Calculations on hexagonal cadmium(II) telluride with AM05 yield a cell volume per atom of 35.2 Å³/atom. Measurements on CdTe (F-43m) find a volume of 34.01 Å³/atom (diffraction). With DFT (LDA), we obtain for Cr2Nb3N5 (C2/m, #12) a DOS near E_F (about ±0.2 eV) of 0.572 states/eV per atom, a spin polarization around the Fermi energy of 21.35 % and a maximum site-projected spin moment of 2.261 μB. Calculations on Sb2STe2 (R3m, #160) ((0001) in-plane biaxial strain of +1.5%) with PBE+D3(BJ) yield a unit-cell edge length a of 4.207 angstrom, a c-axis lattice parameter of 28.19 angstrom, a density of 6.119 g/cm^3, an average nearest-neighbor distance ⟨d_NN⟩ of 2.914 angstrom, a smallest first-neighbour distance of antimony of 2.748 angstrom and a longest Sb–neighbour distance in the first coordination sphere of 3.199 angstrom. Calculations on HfZrS4 (C2/m) (-1% biaxial strain in the (100) plane) with PBE+D3(BJ) yield a cell volume per atom of 21.3 Å³/atom. With DFT-PBEsol, we obtain for Ge3As4 (P63/m) a cell volume per atom of 26.3 Å³/atom. With DFT-PBEsol, we obtain for Sr2ZrSnO6 (I4/m) (+1.6% uniaxial strain along [001], other dimensions held) (remark: without LO-TO splitting) a highest phonon wavenumber at q = 0 (without LO–TO splitting) of 756 cm⁻¹. With DFT-PBEsol, we obtain for germanium(IV) oxide (C2/c, #15) (ε_biax = +1% in the (001) plane, all other strains zero) a theoretical minimum direct energy gap of 3.568 eV. Measurements on unstrained GeO2 (rutile, P42/mnm) find an optical gap of 5.35 eV (direct-allowed transition). Calculations on SiGe (Cm, #8) (uniaxial strain ∥ [100]: -1.5%) with PET-OMat-S (machine-learned potential) yield an energy relative to the unstrained structure of 2.388 meV per atom and a longitudinal stress in uniaxial tension (+) or compression (−) of -2.166 GPa. With GW (G0W0 from PBE), we obtain for scandium orthoniobate (P-4m2, #115) (at a pressure of 6 GPa) a theoretical E_g of 2.92 eV. In the lab, ScNbO4 (monoclinic wolframite-type, P2/c) at ambient pressure shows a band gap of 4.8 eV (powder, UV-vis diffuse reflectance). Calculations on CSi2O6 (C2, #5) with mBJ yield a harmonic mean of the directional hole effective masses of 3.140 m_e. Calculations on AgCu (P3m1) (-1.5% biaxial strain in the (11-20) plane) with DFT (LDA) yield a cell volume per atom of 13.5 Å³/atom. Calculations on TaMoSTe3 (P3m1) with DFT-PBE (remark: doubtful: it includes the strain energy of another functional's geometry) yield a ΔH_f of -0.39 eV per atom. With PBE+D3(BJ), we obtain for Au2ClI (Amm2) a bulk modulus K of 24 GPa. With DFT-PBE, we obtain for InSc4N5 (I4/mmm, #139) (ε_biax = +1.5% in the (001) plane, all other strains zero) (remark: doubtful: the gap is so narrow that the bands may be inverted) a conduction-band effective mass of 0.26 m_e. With DFT-PBE, we obtain for Al3Sc2Y2N7 (R-3m, #166) ((0001) in-plane biaxial strain of +2.4%) a cell volume per atom of 11.5 Å³/atom. Calculations on magnesium silicon nitride (P3m1, #156) (at a pressure of 12 GPa) with PET-OMAD-S (machine-learned potential) yield a cell volume per atom of 10.2 Å³/atom. With HSE06@PBE, we obtain for Mg3SeTe2 (P3m1, #156) a theoretical minimum direct energy gap of 2.668 eV. With TPSS, we obtain for Al3B3N5P (P3m1) a harmonic mean of the directional hole effective masses of 0.129 m_e. Calculations on Sr2ZrFeO6 (Fm-3m) with DFT-PBEsol yield a total magnetic moment per atom of 0.20 μB per atom. Calculations on sodium iron arsenide (P4/nmm, #129) ((001) in-plane biaxial strain of +1.2%) with DFT-PBEsol yield a cell volume per atom of 17.3 Å³/atom. With DFT-PBE, we obtain for Zr3HfS8 (C2/m, #12) (remark: doubtful: the gap is so narrow that the bands may be crossed or inverted) a theoretical minimum direct energy gap of 0.078 eV. Calculations on MoW2N3 (P-6m2, #187) with DFT-PBEsol yield a unit-cell edge length a of 2.844 angstrom, a c-axis lattice parameter of 8.590 angstrom, a density of 13.95 g/cm^3, an average nearest-neighbor distance ⟨d_NN⟩ of 2.157 angstrom, a smallest first-neighbour distance of tungsten of 2.135 angstrom and a longest W–neighbour distance in the first coordination sphere of 2.180 angstrom. Calculations on Zn2HgCdS4 (P3m1, #156) with Stillinger-Weber (force field) yield a cell volume per atom of 22.2 Å³/atom. With PET-OMat-S+D3(BJ) (machine-learned potential), we obtain for cubic indium monophosphide (F-43m, #216) a cell volume per atom of 25.6 Å³/atom. As measured, it has a volume of 25.27 Å³/atom (diffraction). Calculations on Ca2H2ClBr (P4mm) with PET-MAD-S 1.6+D3(BJ) (machine-learned potential) yield a Voigt–Reuss–Hill shear modulus of 24.32 GPa, a Young's modulus (Voigt–Reuss–Hill average) of 59.14 GPa, an elastic stiffness constant C11 of 93.48 GPa, an elastic stiffness constant C12 of 19.17 GPa, an elastic stiffness constant C13 of 27.01 GPa and an elastic stiffness constant C33 of 29.23 GPa. With DFT-PBEsol, we obtain for defect chalcopyrite zinc gallium sulfide a theoretical minimum direct energy gap of 2.252 eV. Calculations on copper aluminium ditelluride (P3m1, #156) (at a pressure of 4 GPa) with DFT-PBEsol (remark: without LO-TO splitting) yield a highest phonon wavenumber at q = 0 (without LO–TO splitting) of 366 cm⁻¹. With DFT-r2SCAN, we obtain for RhCo (Pm-3m) a total magnetic moment per atom of 1.65 μB per atom. Calculations on TiGe (F-43m) with DFT-PBE yield a ΔH_f of 0.43 eV per atom. With DFT-PBE, we obtain for spinel dicobalt silicate (uniaxially strained by +2% along [001], zero transverse strain) a DOS near E_F (about ±0.4 eV) of 0.607 states/eV per atom, a spin polarization around the Fermi energy of -98.20 %, a maximum site-projected spin moment of 2.596 μB, an energy relative to the unstrained structure of 3.262 meV per atom and a longitudinal stress in uniaxial tension (+) or compression (−) of 5.601 GPa. Experimentally, unstrained Co2SiO4 (orthorhombic, Pnma) has an ordered moment of 3.3 μB (for Co, 4.2 K). With DFT-r2SCAN, we obtain for V2Ca2SrO7 (Cmcm, #63) a total magnetic moment per atom of 0.00 μB per atom. Calculations on FeNi (C2/m, #12) (uniaxial strain ∥ [010]: -3%) with PET-OMat-S (machine-learned potential) yield a cell volume per atom of 11.0 Å³/atom. Measurements on unstrained FeNi (P4/mmm) find a volume of 11.49 Å³/atom (diffraction).